DFT results

At the PBEsol+U level, Co_{Ca} in davemaoite (monocalcium silicate) in No. 221 (Co doping level: 25%) (remark: doubtful: the cell's symmetry or starting geometry may have kept it from a lower structure) shows a highest spin magnetic moment among all atomic sites of 2.745 μB. According to TASK, Bi_{Te} in cubic K3TeH in No. 221 (1 out of 8) (remark: doubtful: differences from other cells or methods may come from unequal k-meshes, smearings or other settings) has a highest spin magnetic moment among all atomic sites of 0.353 μB. At the r²SCAN level, tetragonal Ag2MnSnS4 in No. 121 shows a highest spin magnetic moment among all atomic sites of 4.348 μB. At the sX-LDA level, trigonal neodymium oxysulphide in No. 164 shows a highest spin magnetic moment among all atomic sites of 2.680 μB. At the r2SCAN+rVV10 level, trigonal Nb6Mn3O11 in No. 164 (remark: not the ground state) shows a highest spin magnetic moment among all atomic sites of 4.349 μB. According to r²SCAN, triclinic ZnIn2VO6 in No. 1 has a highest spin magnetic moment among all atomic sites of 0.817 μB. According to HLE16, YTiSi2O7 in C2 has a highest spin magnetic moment among all atomic sites of 1.026 μB. At the HSE06 level, a (10-10)-oriented trigonal Ba2NiF6 surface in No. 164 (thickness t = 9.9 Å) shows a highest spin magnetic moment among all atomic sites of 1.784 μB. At the HSEsol level, triclinic Cs4IrS3O in No. 1 (remark: not the ground state) shows a highest spin magnetic moment among all atomic sites of 1.201 μB. At the r2SCAN+rVV10 level, a (100)-oriented monoclinic Ni2Ge3O8 surface in No. 12 (thickness t = 9.4 Å) shows a highest spin magnetic moment among all atomic sites of 1.680 μB. At the HSE06+D3(BJ) level, tetragonal PuNTe in No. 129 shows a highest spin magnetic moment among all atomic sites of 3.798 μB. According to HSE06, orthorhombic Y3IrO7 in No. 20 (remark: not the ground state) has a highest spin magnetic moment among all atomic sites of 1.312 μB. According to r²SCAN, a (11-20)-oriented trigonal KRuTeO6 surface in No. 149 (thickness t = 5.2 Å) (remark: not the ground state) has a highest spin magnetic moment among all atomic sites of 0.442 μB. At the r²SCAN level, tetragonal Cs3MnI5 in No. 140 shows a highest spin magnetic moment among all atomic sites of 4.519 μB. At the HSE06 level, a (100)-oriented tetragonal KNaEuNbO5 surface in No. 129 (thickness t = 5.6 Å) shows a highest spin magnetic moment among all atomic sites of 5.952 μB. At the DD-r2SCANH level, Ru_{Ge} in cubic indium digermanate (1 out of 8) (remark: doubtful: differences from other cells or methods may come from unequal k-meshes, smearings or other settings) shows a highest spin magnetic moment among all atomic sites of 1.417 μB. According to PBEsol+SOC, tetragonal BaLa2MnS5 in No. 140 (remark: not the ground state) has a highest spin magnetic moment among all atomic sites of 3.889 μB and a largest orbital moment magnitude on any atom of 0.007 μB. In the lab, it shows an ordered moment of 4.21 μB (for Mn, at 7 K, by neutron diffraction, on a powder). According to PBEsol, the (110) surface of TiAu2Al in P4/mmm (6.5 Å film) has a highest spin magnetic moment among all atomic sites of 0.251 μB. According to HISS, Vac_{Br} (q = 0) in a sheet of YHBrI (simulation box of 36 atoms) (remark: doubtful: differences from other cells or methods may come from unequal k-meshes, smearings or other settings) has a highest spin magnetic moment among all atomic sites of 0.054 μB. At the r²SCAN level, K6Fe2O5 in Cm shows a highest spin magnetic moment among all atomic sites of 3.275 μB. According to PBEsol, N_{O} (site 5 of 7) in triclinic BaH2SiP4O14 in No. 2 (N doping level: 3.57%) (remark: doubtful: the result may have an error that comes from the set-up or the analysis) has a highest spin magnetic moment among all atomic sites of 0.286 μB. At the LDA+U level, trigonal Ba3MnGe2O8 in No. 164 shows a highest spin magnetic moment among all atomic sites of 4.520 μB. According to LDA, orthorhombic AgCrTiS4 in No. 24 (remark: doubtful: the moment doesn't fit the electron count, so bands are partly filled on this k-mesh) has a highest spin magnetic moment among all atomic sites of 3.044 μB. According to r²SCAN, Br_{Te} in trigonal Ca2TeCl2 in No. 164 (1 out of 6) has a highest spin magnetic moment among all atomic sites of 0.046 μB. According to PBEsol, the (11-20) surface of La2FeCoO6 in R-3 (5.4 Å film) has a highest spin magnetic moment among all atomic sites of 2.713 μB. At the SCAN level, a (11-20)-oriented rhombohedral copper chromium disulfide surface in No. 160 (thickness t = 5.2 Å) shows a highest spin magnetic moment among all atomic sites of 3.224 μB. At the HSE06 level, a (11-20)-oriented trigonal Ce2O2S surface in No. 164 (thickness t = 3.9 Å) shows a highest spin magnetic moment among all atomic sites of 0.897 μB. At the PBEsol+U level, trigonal BaCuO6I in No. 149 shows a highest spin magnetic moment among all atomic sites of 0.884 μB. According to r²SCAN, tetragonal Na2MnSiSe4 in No. 81 has a highest spin magnetic moment among all atomic sites of 4.405 μB. According to rMS-RPBEl, H_{i} (q = 0) in zinc-blende beryllium polonide in No. 216 (simulation box of 32 atoms) (remark: doubtful: differences from other cells or methods may come from unequal k-meshes, smearings or other settings) has a highest spin magnetic moment among all atomic sites of 0.266 μB. According to HISS, the (110) surface of Sr2Ru3O8 in C2/m (10.8 Å film) has a highest spin magnetic moment among all atomic sites of 1.394 μB. At the AM05 level, tetragonal Y2MnSe4 in No. 141 shows a highest spin magnetic moment among all atomic sites of 4.437 μB.